Al₅ZnO₈ (F4̄3m) / MACE-MPA-0 (machine-learned potential) / shear modulus (Hill average): 99.61 GPa / Young's modulus (Hill average): 257.3 GPa / elastic constant C11: 287.8 GPa / elastic constant C12: 164.9 GPa / elastic constant C44: 137.8 GPa / Poisson's ratio (Hill average): 0.292
In5GaN6 (P31m) / PET-OMat-S (machine-learned potential) / shear modulus (Hill average): 61.26 GPa / Young's modulus (Hill average): 157.9 GPa / elastic constant C11: 212.8 GPa / elastic constant C12: 89.67 GPa / elastic constant C13: 73.01 GPa / elastic constant C33: 223.8 GPa
ordered Ga₀.₅Al₀.₅P (R3m) / PET-MAD-S 1.6 (machine-learned potential) / shear modulus (Hill average): 48.37 GPa / Young's modulus (Hill average): 120.7 GPa / elastic constant C11: 153.6 GPa / elastic constant C12: 47.21 GPa / elastic constant C13: 37.57 GPa / elastic constant C33: 164.7 GPa
Zn₂HgS₂Te (P3m1) / PBEsol / shear modulus (Hill average): 16.30 GPa / Young's modulus (Hill average): 44.71 GPa / elastic constant C11: 83.05 GPa / elastic constant C12: 40.88 GPa / elastic constant C13: 41.08 GPa / elastic constant C33: 115.7 GPa
In₈Te₂Se₃S₃ (P3m1) / PET-OMat-S+D3(BJ) (machine-learned potential) / shear modulus (Hill average): 14.98 GPa / Young's modulus (Hill average): 38.27 GPa / elastic constant C11: 62.11 GPa / elastic constant C12: 23.29 GPa / elastic constant C13: 14.67 GPa / elastic constant C33: 38.57 GPa
MgZnSc4O8 (F-43m) / rigid-ion Morse (force field) / shear modulus (Hill average): 72.79 GPa / Young's modulus (Hill average): 190.1 GPa / elastic constant C11: 241.7 GPa / elastic constant C12: 123.4 GPa / elastic constant C44: 83.63 GPa / Poisson's ratio (Hill average): 0.305
Fe (Fm-3m) / PET-MAD-S 1.6 (machine-learned potential) / shear modulus (Hill average): 150.1 GPa / Young's modulus (Hill average): 374.5 GPa / elastic constant C11: 370.6 GPa / elastic constant C12: 184.8 GPa / elastic constant C44: 207.2 GPa / Poisson's ratio (Hill average): 0.247; vs measured: Fe (Im-3m): shear modulus 81.6 GPa (293 K); Fe (α): Poisson's ratio 0.29 (298 K, isotropic solid); Fe (α, bcc, Im-3m): Young's modulus 207 GPa (298 K)
W3Re (Immm) / PET-OMat-S (machine-learned potential) / shear modulus (Hill average): 142.9 GPa / Young's modulus (Hill average): 370.3 GPa / Poisson's ratio (Hill average): 0.296 / longitudinal speed of sound in a polycrystal: 5.059 km/s / transverse speed of sound in a polycrystal: 2.723 km/s / elastic Debye temperature: 360.0 K; vs measured: W0.75Re0.25 (alloy, A2 (bcc), Im-3m): Debye temperature 351 K (calorimetric, low-temperature limit)
Ca₃PbO (Pm3̄m), in the Ba₃PbO lattice / PBE (remark: doubtful) / shear modulus (Hill average): 8.15 GPa / Young's modulus (Hill average): 14.18 GPa / elastic constant C11: 5.90 GPa / elastic constant C12: 2.67 GPa / elastic constant C44: 20.08 GPa / Poisson's ratio (Hill average): -0.130
Sr₂RuPbO₆ (P4/mmm) / MACE-MPA-0 (machine-learned potential) / shear modulus (Hill average): 59.88 GPa / Young's modulus (Hill average): 154.1 GPa / elastic constant C11: 227.9 GPa / elastic constant C12: 70.35 GPa / elastic constant C13: 69.66 GPa / elastic constant C33: 210.2 GPa
rocksalt InSb / PET-OMat-S (machine-learned potential) / shear modulus (Hill average): 11.00 GPa / Young's modulus (Hill average): 30.49 GPa / elastic constant C11: 99.75 GPa / elastic constant C12: 16.66 GPa / elastic constant C44: 2.45 GPa / Poisson's ratio (Hill average): 0.385; vs measured: InSb (F-43m): shear modulus 23 GPa (isotropic average), Poisson's ratio 0.298 (isotropic average of measured elastic constants); InSb (zincblende, F-43m): Young's modulus 61.9 GPa (isotropic polycrystal average)
theta-TaN (P6̄m2) / PET-OMAD-S (machine-learned potential) / shear modulus (Hill average): 200.4 GPa / Young's modulus (Hill average): 495.9 GPa / elastic constant C11: 564.7 GPa / elastic constant C12: 181.9 GPa / elastic constant C13: 160.6 GPa / elastic constant C33: 706.3 GPa; vs measured: TaN (ε, P-62m): Young's modulus 575.65 GPa (293 K)
CrV₄TaO₁₂ (Cmmm) / PET-OMat-S (machine-learned potential) / shear modulus (Hill average): 103.3 GPa / Young's modulus (Hill average): 267.3 GPa / Poisson's ratio (Hill average): 0.294 / longitudinal speed of sound in a polycrystal: 8.068 km/s / transverse speed of sound in a polycrystal: 4.356 km/s / elastic Debye temperature: 657.8 K
Ga₃PAsSb (P3m1), in the In₃PAsSb lattice / PET-OMat-S (machine-learned potential) / shear modulus (Hill average): 23.74 GPa / Young's modulus (Hill average): 47.08 GPa / elastic constant C11: 47.61 GPa / elastic constant C12: 1.30 GPa / elastic constant C13: -2.38 GPa / elastic constant C33: 50.64 GPa
ordered Cd₀.₇₅Hg₀.₂₅S (P4̄3m) / PET-OMAD-S (machine-learned potential) / shear modulus (Hill average): 16.53 GPa / Young's modulus (Hill average): 45.40 GPa / elastic constant C11: 71.66 GPa / elastic constant C12: 53.72 GPa / elastic constant C44: 24.87 GPa / Poisson's ratio (Hill average): 0.373
alpha-Mg₃Bi₂ (P3̄m1) / LDA / shear modulus (Hill average): 16.96 GPa / Young's modulus (Hill average): 45.00 GPa / elastic constant C11: 68.11 GPa / elastic constant C12: 39.93 GPa / elastic constant C13: 25.35 GPa / elastic constant C33: 71.94 GPa; vs measured: shear modulus 13.4 GPa (resonant ultrasound spectroscopy), Young's modulus 36 GPa (by resonant ultrasound spectroscopy)
BaAlGaO₃Cl₂ (P6̄2c) / SevenNet-0 (machine-learned potential) / shear modulus (Hill average): 24.75 GPa / Young's modulus (Hill average): 62.22 GPa / elastic constant C11: 120.0 GPa / elastic constant C12: 46.02 GPa / elastic constant C13: 9.79 GPa / elastic constant C33: 55.44 GPa
BAlAs2 (P-4m2) / LDA / shear modulus (Hill average): 63.86 GPa / Young's modulus (Hill average): 157.2 GPa / elastic constant C11: 191.6 GPa / elastic constant C12: 26.10 GPa / elastic constant C13: 63.21 GPa
MgCd2HgTe4 (Cm) / MACE-MPA-0+D3(BJ) (machine-learned potential) / shear modulus (Hill average): 11.49 GPa / Young's modulus (Hill average): 31.36 GPa
ScIn₂AlO₆ (Cm) / MACE-MPA-0 (machine-learned potential) (remark: doubtful: it relaxed to a cell whose proportions differ from the given one's by over 8%) / shear modulus (Hill average): 47.95 GPa / Young's modulus (Hill average): 119.2 GPa / Poisson's ratio (Hill average): 0.243 / longitudinal speed of sound in a polycrystal: 5.271 km/s / transverse speed of sound in a polycrystal: 3.071 km/s / elastic Debye temperature: 431.5 K
VTaGe₄ (Pmc2₁) / PET-OMat-S (machine-learned potential) / shear modulus (Hill average): 81.66 GPa / Young's modulus (Hill average): 204.5 GPa / Poisson's ratio (Hill average): 0.252 / longitudinal speed of sound in a polycrystal: 5.287 km/s / transverse speed of sound in a polycrystal: 3.044 km/s / elastic Debye temperature: 396.1 K
LuGa₃O₆ (R3) / MACE-MPA-0+D3(BJ) (machine-learned potential) / shear modulus (Hill average): 71.34 GPa / Young's modulus (Hill average): 189.3 GPa / elastic constant C11: 314.2 GPa / elastic constant C12: 164.6 GPa / elastic constant C13: 113.3 GPa / elastic constant C33: 252.4 GPa
WMoO4 (Cm) / PET-OMat-S+D3(BJ) (machine-learned potential) / shear modulus (Hill average): 58.02 GPa / Young's modulus (Hill average): 146.6 GPa / Poisson's ratio (Hill average): 0.263
Li₃P (Fm3̄m) / PBEsol / shear modulus (Hill average): 38.68 GPa / Young's modulus (Hill average): 90.59 GPa / elastic constant C11: 68.84 GPa / elastic constant C12: 34.43 GPa / elastic constant C44: 65.94 GPa
CsSnBrCl₂ (P4/mmm) / PET-MAD-S 1.6 (machine-learned potential) / shear modulus (Hill average): 9.86 GPa / Young's modulus (Hill average): 25.97 GPa / elastic constant C11: 50.87 GPa / elastic constant C12: 12.81 GPa / elastic constant C13: 8.72 GPa / elastic constant C33: 50.53 GPa
SrMg₂Bi₂ (P3̄m1) / PET-OMat-S (machine-learned potential) / shear modulus (Hill average): 20.27 GPa / Young's modulus (Hill average): 50.03 GPa / elastic constant C11: 58.91 GPa / elastic constant C12: 18.40 GPa / elastic constant C13: 18.06 GPa / elastic constant C33: 55.55 GPa
IrPt2NiSi4 (Pm) / PET-OMat-S (machine-learned potential) / shear modulus (Hill average): 81.98 GPa / Young's modulus (Hill average): 214.1 GPa
ScInO₃ (R3̄c) / SevenNet-0 (machine-learned potential) / shear modulus (Hill average): 55.04 GPa / Young's modulus (Hill average): 146.6 GPa / elastic constant C11: 271.1 GPa / elastic constant C12: 165.3 GPa / elastic constant C13: 85.64 GPa / elastic constant C33: 169.8 GPa
Zn₃HgS₃Se (Pm) / Stillinger-Weber (force field) / shear modulus (Hill average): 27.54 GPa / Young's modulus (Hill average): 73.65 GPa / Poisson's ratio (Hill average): 0.337 / longitudinal speed of sound in a polycrystal: 4.546 km/s / transverse speed of sound in a polycrystal: 2.253 km/s / elastic Debye temperature: 269.2 K
Mg₃GeO₄ (Cmmm) / PBE+D3(BJ) / shear modulus (Hill average): 88.74 GPa / Young's modulus (Hill average): 219.8 GPa
Li₇Mn₄RhO₁₂ (C2) / MACE-MPA-0 (machine-learned potential) / shear modulus (Hill average): 60.46 GPa / Young's modulus (Hill average): 155.3 GPa / Poisson's ratio (Hill average): 0.284 / longitudinal speed of sound in a polycrystal: 6.886 km/s / transverse speed of sound in a polycrystal: 3.782 km/s / elastic Debye temperature: 598.6 K
scrutinyite-type SnO₂ / PET-OMat-S (machine-learned potential) / shear modulus (Hill average): 77.29 GPa / Young's modulus (Hill average): 200.8 GPa / Poisson's ratio (Hill average): 0.299 / longitudinal speed of sound in a polycrystal: 6.325 km/s / transverse speed of sound in a polycrystal: 3.386 km/s / elastic Debye temperature: 486.8 K; vs measured: SnO2 (P42/mnm): shear modulus 98 GPa (polycrystal, 293 K), Young's modulus 236 GPa (298 K); SnO2 (rutile, P42/mnm): Poisson's ratio 0.294 (298 K, Hill average from single-crystal constants, ultrasonic pulse), longitudinal speed of sound 6.91 km/s (polycrystal), transverse speed of sound 3.84 km/s, Debye temperature 554.8 K (298 K, from elastic constants, Hill average of measured single-crystal constants)